DFT results

Q: What does OFR2 give for AsBiGa2 (R3m, #160)?
A: The volume per atom is 26.6 Å3/atom.

Q: What does HSE06+D3(BJ) give for 1T-palladium diselenide (P-3m1, #164)?
A: The volume per atom is 18.6 Å3/atom.
As measured, PdSe2 (Pbca) has a volume of 21.20 Å³/atom (diffraction).

Q: What does PET-OMAD-S (machine-learned potential) give for Ca2O8Sn3 (C2/m, #12) (ε_[010] = -1%, uniaxial)?
A: The volume per atom is 13.8 Å3/atom.

Task: estimate the DFT (PBEsol) result for Ca4CdSe6Sr (C2/m, #12).
Answer: volume per atom 25.6 Å3/atom

Q: What does SOGGA give for AlCu3Zn2 (Cmmm, #65)?
A: The volume per atom is 12.4 Å3/atom.

Q: What does DFT (PBEsol) give for Si2C3 (I-4m2)?
A: The volume per atom is 9.4 Å3/atom.

Q: What does HSE06+D3(BJ) give for HfS4Sn (C2/m, #12)?
A: The volume per atom is 21.7 Å3/atom.

Q: What does SevenNet-l3i5 (machine-learned potential) give for B2 MgSc (Pm-3m)?
A: The volume per atom is 23.2 Å3/atom.

Q: What does GFN1-xTB (tight binding) give for rock-salt lead selenide (Fm-3m, #225) ((110) plane strained biaxially by -2.4%)?
A: The volume per atom is 25.2 Å3/atom.
Experiment gives unstrained PbSe (Fm-3m) a volume of 28.45 Å³/atom (120 K, diffraction).

Task: estimate the r2SCAN+D3(BJ) result for Al2S2ClBr (Cm) (+1.2% biaxial strain in the (010) plane).
Answer: volume per atom 25.6 Å3/atom

Task: estimate the DFT (LDA) result for AsCu3 (Pm-3m, #221) (under 3 GPa).
Answer: volume per atom 12.0 Å3/atom
Measurements on AsCu3 (P-3c1) at ambient pressure find a volume of 13.48 Å³/atom (diffraction).

Q: What does SevenNet-0 (machine-learned potential) give for MgSe2Te2Zn3 (P3m1, #156) ((0001) plane strained biaxially by -3.6%)?
A: The volume per atom is 26.4 Å3/atom.